Computed values

At the PBEsol level, TiCo2In (space group Fm-3m) shows a ΔH_f of -0.29 eV/atom. At the HSE06 level, MnTiF6 (space group Fm-3m) (under uniaxial strain of +2% in the [111] direction, other dimensions fixed) shows a magnetization M of 0.62 μB/atom. At the PET-OMat-S (machine-learned potential) level, CaGe2O5 (space group P-1) (+2% biaxial strain in the (100) plane) shows an average volume per atom of 12.2 A^3/atom. Experimentally, unstrained CaGe2O5 (P-1) has a volume of 11.35 Å³/atom (diffraction). At the r2SCAN level, Na2LaScTe4 (space group P2/m) shows a theoretical energy gap of 1.36 eV.